Ca2YNbO6 [P21/c] by r2SCAN meta-GGA -> calculated band-gap energy 3.97 eV
Zr₅Sn₃C [P6₃/mcm, No. 193] by r2SCAN meta-GGA -> calculated band-gap energy 0.00 eV
CoZn3 [I4/mmm] by r2SCAN meta-GGA -> calculated band-gap energy 0.00 eV
GdGaO3 [Pnma] by PBE0 -> calculated band-gap energy 6.45 eV
Y4TaN5 [I4] by r2SCAN meta-GGA -> calculated band-gap energy 0.00 eV
FeSi-type RuSi [P213] by evGW0 -> calculated band-gap energy 0.48 eV [experimental value: band gap = 0.31 eV (activated resistivity)]
Cu₅Ag₄ [I4/mmm, No. 139] by r2SCAN meta-GGA -> calculated band-gap energy 0.00 eV
RaGeS₃ [P2₁/c, No. 14] by HSE06 hybrid DFT -> calculated band-gap energy 3.51 eV
ordered In₀.₇₅Al₀.₂₅N [Cm, No. 8] by HSE06 hybrid DFT -> calculated band-gap energy 1.41 eV
CdGaON [Pca2₁, No. 29] by HSE06 hybrid DFT -> calculated band-gap energy 1.68 eV
InGa₄As₄P [R3m, No. 160] by r2SCAN+rVV10 -> calculated band-gap energy 0.91 eV
Gd₂ZnTiO₆ [P2₁/c, No. 14] by r2SCAN meta-GGA -> calculated band-gap energy 3.47 eV [experimental value: band gap = 3.8 eV (powder, diffuse reflectance)]
V2C [Pbcn] by r2SCAN meta-GGA -> calculated band-gap energy 0.00 eV [experimental value: VC0.5 (alloy, orthorhombic, Pbcn): band gap = 0 eV (a metal, no gap)]
Ba₄ZrTi₃O₁₂ [I4mm, No. 107] by evGW0 -> calculated band-gap energy 4.16 eV
Ba₃(AsO₄)₂ [R3̄m, No. 166] by HSE06 hybrid DFT -> calculated band-gap energy 6.28 eV
Zr₄N₃ [C2/m, No. 12] by r2SCAN meta-GGA -> calculated band-gap energy 0.00 eV
Sc₃PbN [Pm3̄m, No. 221] by r2SCAN meta-GGA -> calculated band-gap energy 0.00 eV
MgCd2S3 [Cmc21] by r2SCAN meta-GGA -> calculated band-gap energy 2.41 eV
TlIn3Se4 [I422] by HSE06 hybrid DFT -> calculated band-gap energy 0.75 eV
Te₂O₅ [P2₁, No. 4] by HSE06 hybrid DFT -> calculated band-gap energy 3.17 eV
Lu5Ga3 [P63/mcm], no spin by r2SCAN meta-GGA -> calculated band-gap energy 0.00 eV
BaIrGa₆ [P4/mmm, No. 123] by r2SCAN meta-GGA -> calculated band-gap energy 0.00 eV
calcite CaCO₃ by HSE06 hybrid DFT -> calculated band-gap energy 7.16 eV
SrIn2P2 [P63/mmc] by r2SCAN+rVV10 -> calculated band-gap energy 0.79 eV
CaC₄O₄ [I4₁/amd, No. 141] by r2SCAN+rVV10 -> calculated band-gap energy 4.24 eV
Ca2Sn3O8 [R-3m] by HSE06 hybrid DFT -> calculated band-gap energy 4.17 eV
Sc₂Si₂O₇ [P2₁/c, No. 14] by DD-RSH-CAM -> calculated band-gap energy 8.95 eV
BaSb2O6 [P-31m] by r2SCAN meta-GGA -> calculated band-gap energy 3.79 eV
Ga₄GeSb₂Se [I4̄2m, No. 121] by HSE06 hybrid DFT -> calculated band-gap energy 0.72 eV
CaBiO₂I [I4mm, No. 107] by DD-r2SCANH with spin-orbit coupling -> calculated band-gap energy 3.13 eV
MnN [F4̄3m, No. 216] by HSE06 hybrid DFT -> calculated band-gap energy 0.00 eV
Zn₂AsI [I4̄2d, No. 122] by HSE06 hybrid DFT -> calculated band-gap energy 2.30 eV